First-principles data

Crystal & Symmetry & Case & Functional & Remark & Result & experiment \\
\hline
BaMgGe & Pnma, No. 62 & - & SevenNet-0 (machine-learned potential) & - & lowest ω$_{opt}$(Γ) (< 0 if imaginary) 38.88 cm-1 & - \\
tetragonal Heusler FeRh$_2$Sb & - & - & HSE06 hybrid DFT & - & DOS near E$_F$ (about ±0.2 eV) 0.251 states/eV per atom; spin polarisation of the electronic states near the Fermi level -4.68 %; maximum local spin moment 3.360 μ_B & - \\
Li$_2$LaScTe$_4$ & P2/m, No. 10 & on the lattice of Li2LaYTe4 & HISS & - & computed band gap 1.88 eV & - \\
TiIrCo$_2$ & P4/mmm, No. 123 & - & PET-OMat-S (machine-learned potential) & - & bulk modulus B$_0$ 214 GPa & - \\
Mo4Pt3Ag & Cmm2 & - & r2SCAN meta-GGA & - & volume 15.3 Å^3/atom & - \\
BaLu$_2$S$_4$ & Fd$\bar{3}$m, No. 227 & - & GGA-PBEsol & - & lowest ω$_{opt}$(Γ) (< 0 if imaginary) 52.18 cm-1; orientationally averaged electronic relative permittivity ε$_r$,∞ 5.422; n$_{avg}$ (long-wavelength limit, mean over directions) 2.328; Δn (n$_e$ − n$_o$) 0.000 & - \\
NaZr$_2$PTe$_2$ & R$\bar{3}$m, No. 166 & - & BLYP & - & DOS near E$_F$ (about ±0.2 eV) 0.303 states/eV per atom & - \\
delafossite cuprous aluminate & R$\bar{3}$m, No. 166 & +1.6% uniaxial strain along [11-20], other dimensions held & HSE06 hybrid DFT & - & computed band gap 3.44 eV & - \\
LaAlS$_2$ & P2$_1$/m, No. 11 & - & r2SCAN meta-GGA & - & orientationally averaged electronic relative permittivity ε$_r$,∞ 10.81; n$_{avg}$ (long-wavelength limit, mean over directions) 3.288 & - \\
Sr$_2$ZrTiO$_6$ & C2/m, No. 12 & +1.6% biaxial strain in the (001) plane & HSE06 hybrid DFT & - & computed band gap 4.06 eV & - \\
Ba$_4$Li$_3$AgSb$_4$ & Imm2, No. 44 & - & r2SCAN+rVV10 & doubtful & electron effective mass 0.34 mₑ & - \\
ZnMgO$_2$ & Pmmn, No. 59 & - & DFT-LDA & - & orientationally averaged electronic relative permittivity ε$_r$,∞ 4.061; n$_{avg}$ (long-wavelength limit, mean over directions) 2.015 & - \\
V5Ga & Cmmm & on the lattice of V5Si & GGA-PBEsol & - & DOS near E$_F$ (about ±0.2 eV) 1.007 states/eV per atom & - \\
WPd$_3$ & I4/mmm, No. 139 & at 5 GPa & optB86b-vdW & - & volume 14.5 Å^3/atom & - \\
IrPd$_3$Cu$_4$ & P4/mmm, No. 123 & on the lattice of IrPd3Zn4 & r2SCAN meta-GGA & - & DOS near E$_F$ (about ±0.2 eV) 1.178 states/eV per atom & - \\
TaCoGe & P4/nmm, No. 129 & - & r2SCAN+rVV10 & - & DOS near E$_F$ (about ±0.2 eV) 0.360 states/eV per atom & - \\
YScHf$_2$Ag$_2$ & P$\bar{1}$, No. 2 & - & PET-MAD-S 1.6 (machine-learned potential) & - & speed of sound (shear waves, polycrystal) 1.794 km s⁻¹; Debye characteristic temperature from elastic data 213.8 K & - \\
Ta$_2$CuAl & I4/mmm, No. 139 & - & r2SCAN meta-GGA & - & DOS near E$_F$ (about ±0.2 eV) 0.413 states/eV per atom; mean carrier speed at the Fermi energy 5.715 10⁵ m/s; direction-averaged ω$_p$ 5.464 eV; basal-plane Drude plasma energy ħω_p 6.311 eV; intraband plasma frequency ω$_p$ (E ∥ c) 3.147 eV; ρ$_{0λ}$ averaged over transport directions 10.98 10⁻¹⁶ Ω m² & - \\
In$_3$GaPSb$_3$ & Pm, No. 6 & +3% shear strain between [001] and [010] & HSE06 hybrid DFT & - & strain energy 2.687 meV atom⁻¹; shearing stress (τ) 0.883 GPa & - \\
Hg$_3$SbS$_4$ & P$\bar{4}$3m, No. 215 & - & PET-OMAD-S (machine-learned potential) & without LO-TO splitting & highest phonon wavenumber at q = 0 (without LO–TO splitting) 220 cm-1 & - \\
W$_6$B$_3$C & Amm2, No. 38 & - & MS-B86bl & - & DOS near E$_F$ (about ±0.2 eV) 0.486 states/eV per atom & - \\
HfZr2C3 & P3m1 & - & r2SCAN meta-GGA & - & lowest ω$_{opt}$(Γ) (< 0 if imaginary) 76.42 cm-1 & - \\
In$_4$Bi & P$\bar{3}$m1, No. 164 & - & MACE-MPA-0 (machine-learned potential) & without LO-TO splitting & highest phonon wavenumber at q = 0 (without LO–TO splitting) 89 cm-1 & - \\
orthorhombic magnesium silicon nitride & Pna2$_1$, No. 33 & +2.25% biaxial strain in the (100) plane & GGA-PBEsol & - & static dielectric constant 9.4 & unstrained MgSiN2 (Pna21): static permittivity 9.5 (powder) \\
Sc$_2$AsO$_2$ & I4/mmm, No. 139 & - & DFT-LDA & - & ΔH$_f$ -2.87 eV atom⁻¹ & - \\
ThIn$_2$F$_6$ & P$\bar{6}$2m, No. 189 & - & r2SCAN meta-GGA & - & directional harmonic mean hole mass ⟨1/m$_h$*⟩⁻¹ 1.227 mₑ; largest normal-mode wavenumber at the simulation cell's Brillouin-zone center 439.6 cm-1 & - \\
Pt$_3$Ni$_2$Cu & P4/mmm, No. 123 & - & PET-OMat-S (machine-learned potential) & without LO-TO splitting & highest phonon wavenumber at q = 0 (without LO–TO splitting) 235 cm-1 & - \\
ZrSSe & P$\bar{3}$m1, No. 164 & - & HSE06+D3(BJ) & - & computed lowest direct bandgap 1.821 eV & - \\
Ir$_4$P$_4$TeS$_3$ & R3, No. 146 & - & PET-OMat-S (machine-learned potential) & - & speed of sound (shear waves, polycrystal) 3.494 km s⁻¹; Debye characteristic temperature from elastic data 454.3 K & - \\
La2Ni2GeSi & P-6m2 & - & PBEsol+U & - & volume 20.2 Å^3/atom & - \\
Hf$_4$ZrS$_9$Te & P3m1, No. 156 & +3% uniaxial strain along [11-20] & r2SCAN+D3(BJ) & - & length of lattice vector a 3.678 Å; length of lattice vector c 29.73 Å; mass density 5.726 g/cm^3; mean nearest-neighbour distance 2.559 Å; min. Te–1NN distance 2.852 Å; longest Te–neighbour distance in the first coordination sphere 2.882 Å & - \\
VRuCoSi$_3$ & R3m, No. 160 & +1% biaxial strain in the (0001) plane & r2SCAN+rVV10 & - & computed band gap 0.00 eV & - \\